Simulation summary

Crystal; Symmetry; System; Functional; Calculated band gap [eV]; experiment
La2Zr2O5Te2; I4/mmm; -; CAM-B3LYP; 4.5; -
Hg2Mg4SeTe5; P3m1; +0.8% uniaxial strain along [11-20]; GW (G₀W₀@r2SCAN); 0.8; -
Ga2S3SeZn; #8; -; HSE; 2.7; -
Y3Au2Ge; P4/mmm; -; BLYP; 0.0; -
CuHfInPd; #216; +1.5% biaxial strain in the (110) plane; HSE; 0.0; -
Hf2ZrCN2; P3m1; -1.5% uniaxial strain along [11-20]; HSE12s; 0.0; -
Ca2PtGaO6; R-3; at 8 GPa; rSCAN; 0.0; -
Mn4RuTa; #216; +2% biaxial strain in the (111) plane, other dimensions held; HISS; 0.0; -
Bi2LuNaO6; #146; -; r²SCAN; 1.1; -
Hf3TiC4; I4/mmm; -; r²SCAN; 0.0; -
AlLiO8Se2; #12; -; DD-r2SCANH; 7.4; -
HRbS; #160; -; GGA-PBEsol; 3.0; -
BaGa2Se2Te2; #66; -; PBEsol+D3(BJ); 1.1; -
Al2BaZn2; #139; -; GGA-PBEsol; 0.0; -
Ti2WZr; #225; -; GGA-PBEsol; 0.0; -
O5Sb2; #43; -; CAM-B3LYP+SOC; 5.7; O5Sb2 (phase not stated): band gap 3.0 eV (anodic passive film on the metal)
Ag2BaInSn; #119; -; r2SCAN+SOC; 0.0; -
AgYTe2; R3m; -; vdW-DF-C09; 0.5; -
KLiTe; P63/mmc; -; PBEsol0; 3.5; -
P2S3; Pnma; -; HSE06+D3(BJ); 1.4; -
Cs2InScTe4; #5; -; GGA-PBEsol; 1.8; -
HfTe2; #186; on the lattice of TiTe2; HSE; 0.0; -
CdTi2; #139; -; HISS+SOC; 0.0; -
NaLuPo2; R-3m; +2.4% uniaxial strain along [11-20], other dimensions held; r²SCAN; 1.4; -
ordered GaP0.75As0.25; #156; -; HLE17; 1.5; GaP0.75As0.25 (alloy, F-43m): band gap 2.12 eV (300 K, indirect, single-crystal epitaxial film, optical measurement)
VAu7; Fm-3m; -; LDA; 0.0; -
moncheite (PtTe2); -; +0.5% uniaxial strain along [11-20]; HSE12+SOC; 0.0; PtTe2 (layered 1T, P-3m1): band gap 0.5 eV (monolayer, scanning tunneling spectroscopy)
AgP2Sr2Zn; #187; -; HSE; 0.0; -
B4W; #194; -; r²SCAN; 0.0; -
1T-TiSe2; P-3m1; +4.5% shear strain between [1-100] and [0001]; HSE06+D3(BJ); 0.0; unstrained TiSe2 (1T, normal state (1x1x1), P-3m1): band gap 0.07 eV (300 K, earlier equilibrium experiments)
defect chalcopyrite Ga2MnS4; -; -; DD-r2SCANH; 3.6; band gap 3.47 eV (single crystal, in the basal plane, spectroscopic ellipsometry)
ordered K0.75Rb0.25F; #65; -; HSE; 8.0; -